{"formula": "La3BeTiTe3S4", "sg": "P63", "xc": "r²SCAN with independent particles and HSE06's gap, at long wavelengths", "IPA birefringence Δn(0) in the static limit": 0.139, "n(0) (IPA)": 2.82}
{"formula": "infinite-layer CuCaO2", "xc": "r²SCAN+U with the gap of HSE06, with independent particles", "optical constant k of the film at 365 nm": 0.70, "film refractive index at 365 nm": 3.24}
{"formula": "SnIn3ZnN5", "sg": "P2_1", "xc": "r²SCAN+rVV10", "ρ_calc [g/cm³]": 6.81, "formation energy with respect to competing phases [meV atom⁻¹]": 7, "cohesive energy [eV/atom]": 3.85}
{"formula": "In3AgSb2Te2", "sg": "P-4m2", "xc": "HSEsol", "low-frequency dielectric constant": 14}
{"formula": "GeSeS", "sg": "P2_1/c", "case": "carriers: holes", "xc": "HSE06 with spin-orbit coupling where it matters, at 300 K", "hole density-of-states effective mass (HSE06) [m_e]": 1.86}
{"formula": "ScCuBaTe3", "sg": "Cmcm", "case": "temperature: 600, bands: hse06, carriers: holes, doping: 19", "xc": "r²SCAN's bands fitted to HSE06's (with spin-orbit coupling)", "band gap used in the calculation (HSE06 with spin-orbit coupling) [eV]": 0.65}
{"formula": "ordered Hf0.25Ti0.75O2", "sg": "P2", "xc": "HSE", "calculated lowest direct bandgap [eV]": 4.41, "calculated band gap with SOC [eV]": 4.40, "ρ_calc [g/cm³]": 5.85, "formation energy with respect to competing phases [meV atom⁻¹]": 38}
{"formula": "ordered BeSe0.5S0.5", "sg": "Pna2_1", "xc": "a fit to the RPA's screening (on r²SCAN's bands)", "reciprocal screening length [Å⁻¹]": 1.30}
{"formula": "Mo2Er2O7", "sg": "I4_1/a", "xc": "r²SCAN+U, quasi-harmonic to first order", "mean linear thermal expansivity α (r2SCAN+U, T = 300 K) [×10⁻⁶ K⁻¹]": 10.0, "mean linear thermal expansion coefficient from 300 to 1000 K calculated with r2SCAN+U [×10⁻⁶ K⁻¹]": 11.1, "Grüneisen γ (r²SCAN+U, 300 K)": 2.22, "r2SCAN+U thermal pressure coefficient at 300 K [MPa/K]": 5.91}
{"formula": "Ir2WO6", "sg": "P321", "xc": "r²SCAN+U", "heat of formation [eV/atom]": -1.4}
{"formula": "LuYO3", "sg": "P63/mmc", "case": "(10-11) surface", "xc": "r²SCAN", "surface formation energy [J/m²]": 1.4}
{"formula": "AuKS", "sg": "Cmcm", "xc": "r²SCAN", "magnetic moment [μB/atom]": 0.0}
{"formula": "NdOF", "sg": "Pnma", "xc": "HSE", "remark": "4f levels left out", "calculated lowest direct bandgap [eV]": 6.73, "calculated band gap with SOC [eV]": 6.57}
{"formula": "Ga2PSe", "sg": "P6_3mc", "xc": "a fit to the RPA's screening (on r²SCAN's bands)", "reciprocal screening length [Å⁻¹]": 1.21}
{"formula": "ordered Li3HfZr2.5Ti0.5Ni4In3Pb", "sg": "Cm", "xc": "HSE", "calculated band gap [eV]": 0.0}
{"formula": "MgCu2SiSe4(120)", "sg": "Pmn2_1", "xc": "r²SCAN", "surface formation energy [J/m²]": 0.3}
{"formula": "W3O13P2", "sg": "Pnma", "experiment": "volume = 13.77 Å³/atom (diffraction)", "xc": "r²SCAN+rVV10", "volume per atom [Å³/atom]": 14}
{"formula": "Ti3Bi2O9", "sg": "P2_1/m", "xc": "r²SCANh", "heat of formation [eV/atom]": -2.6}
{"formula": "ordered Hf0.75Ti0.25N", "sg": "Pm-3m", "xc": "GGA-PBEsol", "heat of formation [eV/atom]": -1.9}
{"formula": "Tl4BaS7", "sg": "Pmn21", "xc": "HSE", "calculated lowest direct bandgap [eV]": 1.63, "calculated band gap with SOC [eV]": 1.62}
{"formula": "LiCoPO4F", "sg": "P-1", "xc": "Boltzmann equation in r²SCAN+U", "wave-like tunneling fraction of the lattice thermal conductivity at 300 K from the Boltzmann transport equation with r2SCAN+U [%]": 11.56, "mean relative phonon linewidth at 300 K (BTE, r2SCAN+U) [%]": 3.01}
{"formula": "GaGe6As", "sg": "I-42m", "xc": "HSE", "magnetic moment [μB/atom]": 0.0}
{"formula": "Co2NiCaO6", "sg": "Cmcm", "xc": "Boltzmann equation in the hybrid HSE06", "coherence (tunnelling) conductivity normalised to total κL at 300 K (HSE06 + BTE) [%]": 1.00, "ratio of maximum to minimum directional lattice thermal conductivity at 300 K from the Boltzmann transport equation with HSE06": 6.64, "HSE06 Boltzmann-transport lattice thermal conductivity κl along the poorest-conducting direction at 300 K [W/mK]": 8.67, "mean relative phonon linewidth at 300 K (BTE, HSE06) [%]": 0.40, "Tr(κph)/3 at 300 K at the HSE06 level [W/mK]": 38.9}
{"formula": "AgGaSi2P4", "sg": "I-42m", "xc": "HSE06+D3", "magnetic moment [μB/atom]": 0.0}